When TiTa2Mo (space group Immm, orthorhombic) is calculated with EAM (force field) (remark: without LO-TO splitting), the highest-frequency Γ mode without LO–TO splitting is 258 1/cm.
We ran r²SCAN on Pd10CdGaAs2 (space group Pmmm, orthorhombic) and found that its unit cell dimension a is 3.981 Å, its b lattice parameter is 6.985 Å, its c lattice constant is 7.971 Å, its volumetric mass density is 10.46 g/cm³, its mean nearest-neighbour (NN) spacing is 2.569 Å and its shortest Cd nearest-neighbour distance is 2.822 Å.
We ran PET-OMat-S (machine-learned potential) on NiCuGaAl (space group F-43m, cubic) and found that its bulk modulus B is 135 GPa.
When UNi2Al3 (space group P6/mmm, hexagonal) is calculated with LDA (remark: not the ground state), the net magnetization is 0.21 Bohr magnetons per atom.
We ran r2SCAN+D3(BJ) on beta-GaS (space group P63/mmc) and found that its calculated band gap is 1.95 eV. Experimentally, it has a band gap of 2.62 eV (beta, hexagonal layered, single crystal, 10 K, optical transmission).
We ran HSE06 on P3Cl14Br (space group I4/m, tetragonal) (remark: doubtful) and found that its direction-averaged hole mass m_h (harmonic mean) is 8.350 m₀.
When MnSiN2 (space group P63/mmc, hexagonal) (cell parameters taken from MnCN2) is calculated with HSE06 (remark: doubtful), the spin polarization P close to the Fermi level is 25.21 %.
When Ag8Ni (space group I4/mmm) (+1.5% biaxial strain in the (001) plane) is calculated with r²SCAN, the strain along the (001) plane normal is -2.265 %.
When NbSn2Se2S4 (space group C2/m, monoclinic) (+0.75% (001) biaxial strain) is calculated with LDA, the density of states N(E) averaged over approximately E_F ± 0.2 eV is 0.282 states/eV per atom.
When Cd8SeTe7 (space group R3m, rhombohedral) is calculated with HSE06, the calculated lowest direct bandgap is 1.275 eV.
We ran r2SCAN+rVV10 on MnNiSeS (space group Pmm2, orthorhombic) (+2% [010] uniaxial strain) and found that its calculated band gap is 0.00 eV.
We ran HSE06 on PbHfO3 (space group Ima2) (+3% shear strain between [001] and [010]) and found that its calculated band gap is 3.16 eV. In the lab, unstrained PbHfO3 (perovskite, Pbam) shows a band gap of 3.4 eV (optical measurement).
When UFeAl (space group P-62m, hexagonal) is calculated with PET-OMat-S (machine-learned potential) (remark: without LO-TO splitting), the highest-frequency Γ mode without LO–TO splitting is 411 1/cm.
We ran HSE06+D3 on C16H11N3 (space group P-1, triclinic) (pressure: 1 GPa) and found that its calculated lowest direct bandgap is 2.527 eV.
When MgIr2Ge2 (space group Pmmn, orthorhombic) is calculated with GGA-PBEsol, the atomic volume is 16.2 A^3/atom.
When Sr3NiN2O (space group P4/mmm, tetragonal) (+1.5% biaxial strain parallel to (001), zero out-of-plane strain) is calculated with GGA-PBEsol (remark: doubtful: the gap is so narrow that the bands may be inverted), the direction-averaged hole mass m_h (harmonic mean) is 0.846 m₀.